* tetragonal ordered HgSe<sub>0.8</sub>Te<sub>0.2</sub> (space group I-4m2), -1% uniaxial strain parallel to [001]: Stillinger-Weber (force field) E<sub>strain</sub> 0.309 meV per atom, σ (uniaxial, tension positive) -0.344 GPa
* cubic NiPt (space group Pm-3m), lattice fixed to that of NiAl: DFT (PBE) magnetic moment 0.00 μB per atom [measured: unstrained NiPt (disordered, Fm-3m): saturation moment per atom 0.25 μB (disordered, vibrating sample magnetometer)]
* rhombohedral PbSnSeTe (space group R3m), (0001) biaxial strain, ε = -2.4%: TPSS E<sub>strain</sub> 7.600 meV per atom, mean in-plane stress (negative in compression) -1.612 GPa
* orthorhombic AlOCl (space group Pmmn): DFT-LDA conduction-band effective mass 0.38 m0
* Ruddlesden-Popper Ba<sub>2</sub>ZrO<sub>4</sub>, +1.5% uniaxial strain parallel to [110]: rigid-ion Morse (force field) E<sub>strain</sub> 1.979 meV per atom, σ (uniaxial, tension positive) 2.474 GPa
* VCrCl6, sheet, +0.5% uniaxial strain in its plane, at right angles to a shortest lattice vector: HSE06 hybrid DFT magnetic moment 0.62 μB per atom
* orthorhombic Na<sub>2</sub>MoO<sub>4</sub> (space group Cmcm), lattice fixed to that of Na<sub>2</sub>CrO<sub>4</sub>: PET-OMat-S (machine-learned potential) lowest zone-centre optic mode frequency (negative when imaginary) 29.41 1/cm
* monoclinic BaS<sub>2</sub> (space group C2/c), (001) biaxial strain, ε = +1%: revPBE+D3(BJ) calculated energy gap 1.61 eV [measured: BaS2 (C2/c): band gap 2.72 eV (nanostructure, diffuse reflectance)]
* monoclinic InSc<sub>3</sub>O<sub>6</sub> (space group Pm), at a pressure of 4 GPa: r2SCAN meta-GGA maximum distance from O to its first-shell neighbors 2.284 angstrom, volume change -2.280 %
* trigonal HfVC (space group P3m1), lattice fixed to that of TaVC: DFT (PBE) avg. NN distance r<sub>NN</sub> 2.094 angstrom, ⟨d⟩ from the Hf site to its 3 NNs 2.230 angstrom
* rhombohedral ordered Ga<sub>0.5</sub>Al<sub>0.5</sub>P (space group R3m): DFT (PBEsol) (remark: doubtful: the k-points may have missed a band edge, or a crossing of bands) conduction-band effective mass 0.32 m0
* monoclinic MgCdZn<sub>2</sub>S<sub>4</sub> (space group Pm): DFT (PBE) cell volume per atom 22.3 Å³/atom
* WSSe, nanosheet: MACE-MPA-0 (machine-learned potential) ΔE<sub>f</sub> -0.69 eV/atom
* tetragonal potassium platinum nickel hydride (K4PtNiH4) (space group No. 123), -3% axial strain along [110] at fixed cross-section: MACE-MPA-0+D3(BJ) (machine-learned potential) (remark: without LO-TO splitting) highest optical phonon frequency at Γ 1959 1/cm
* CsCl-type RuAl, (111) biaxial strain, ε = -0.75%: PET-MAD-S 1.6 (machine-learned potential) E<sub>strain</sub> 1.943 meV per atom, mean in-plane stress (negative in compression) -3.152 GPa
* ZrGeO4 (space group P4/mmm): DFT (PBE) lowest zone-centre optic mode frequency (negative when imaginary) -533.4 1/cm